With PBE+D3(BJ), we obtain for the (001) surface of rock-salt BaS [Fm-3m] (12.9 Å film) a valence band maximum below the vacuum level of 4.17 eV. When BaS (cubic, Fm-3m) is measured, the ionisation energy is 4.9 eV (298 K, photoelectric threshold).
Calculations on an isolated sheet of GeBi2Te4 [No. 160] (2-layer-thick film) with r2SCAN+rVV10 (remark: doubtful) yield a valence band maximum below the vacuum level of 4.26 eV.
Calculations on a sheet of WSTe [P63mc] (2 layers) with HSEsol (remark: doubtful) yield a valence band maximum below the vacuum level of 3.51 eV.
Calculations on Hg2SSe (010) [No. 8] (10.6 Å thick film) with HSE06 yield a valence band maximum below the vacuum level of 5.99 eV.
Calculations on an isolated sheet of ZrSeS2 [No. 6] (2-layer-thick film) with LDA (remark: doubtful) yield a valence band maximum below the vacuum level of 5.86 eV.
With r²SCAN, we obtain for ZnO (10-10) (11.4 Å thick film) a valence band maximum below the vacuum level of 6.04 eV. Experimentally, it has an ionisation energy of 8 eV ((10-10) face).
With PBEsol, we obtain for Sc2O3 (10-11) [No. 167] (4.4 Å thick film) a valence band maximum below the vacuum level of 5.00 eV.
With revPBE, we obtain for zinc-blende SiGe (110) [No. 216] (H-terminated 3.9 Å slab) a valence band maximum below the vacuum level of 4.94 eV.
Calculations on a (110)-oriented film of SrTe (around 9 angstroms thick, outermost strontium swapped out for lead) with HSE06 yield a valence band maximum below the vacuum level of 5.36 eV.
Calculations on hexagonal CdS (10-10) (14.6 Å thick film) with PBEsol yield a valence band maximum below the vacuum level of 5.97 eV. As measured, CdS (P63mc) has an ionisation energy of 7.21 eV.
Calculations on the (110) surface of zinc-blende GaAs [F-43m] (8.2 Å film) with PBE yield a valence band maximum below the vacuum level of 4.96 eV. In experiments on it, the ionisation energy is 5.5 eV (zinc blende, single crystal, (110) face, cleaved in UHV).
Calculations on MgCaF4 (010) [No. 65] (10.7 Å thick film) with PBEsol yield a valence band maximum below the vacuum level of 8.02 eV.